With SevenNet-0 (machine-learned potential), we obtain for Ni2ZnGa in P4/mmm (remark: doubtful: it relaxed to a cell whose proportions differ from the given one's by over 8%) a K0 of 147 GPa.

Calculations on HfZrC2 in P4/mmm with DFT-PBEsol yield an electronic DOS in a window of about ±0.4 eV centered on the Fermi energy of 0.149 states/eV per atom.

Calculations on beta-tin elemental silicon(110) surface (10.2 Å thick film) with DFT (LDA) (remark: doubtful: the k-mesh, or the interpolation on it, may be too coarse) yield an electronic DOS in a window of about ±0.2 eV centered on the Fermi energy of 0.410 states/eV per atom.

Calculations on a neutral O vacancy (site 3 of 4) in ScInSi2O7 in C2 (33-atom cell, from the pure elements) with DFT (r2SCAN) yield a defect formation enthalpy ΔHf of 5.67 eV.

With DFT-PBE, we obtain for PtPdSi(110) surface in F-43m (8.1 Å thick film) an E_surf of 1.27 J/m².

With PBE+D3(BJ), we obtain for GaAlSb2 in R3m a volume per atom of 29.1 Å^3/atom.

Calculations on the (11-20) surface of Si2CGe in R3m (7.1 Å film) with DFT-PBE yield an E_vac − EF of 4.67 eV.

With DFT-PBEsol, we obtain for TiIrSi2(010) surface in Pmc21 (9.3 Å thick film) a mean nearest-neighbour (NN) spacing of 2.385 Å, a geometric slab thickness excluding atomic radii of 8.744 Å and a minimum atomic pair distance r_min of 2.297 Å.

Calculations on CuPt-ordered In2SbAs in R3m with hybrid DFT (HSE06) yield a computed Eg of 0.00 eV. In the lab, InAs0.50Sb0.50 (alloy, zinc blende, F-43m) shows a band gap of 0.11 eV (film, 5 K, magneto-infrared transmission).

With rSCAN, we obtain for Al2NP(11-20) surface in P3m1 (5.2 Å thick film) an electron affinity (EA) of 3.82 eV.

With SevenNet-0 (machine-learned potential), we obtain for a neutral H vacancy in CdH2O2 in P-3m1 (30-atom cell, from the pure elements) (remark: doubtful: it includes the strain energy of another functional's geometry) a defect formation enthalpy ΔHf of 1.96 eV.

With DFT-PBEsol, we obtain for a neutral Cd self-interstitial (Cd_i) in K2NiF4-type rubidium tetrachlorocadmate (supercell size: 35 atoms) a maximum host-atom displacement of 0.562 Å.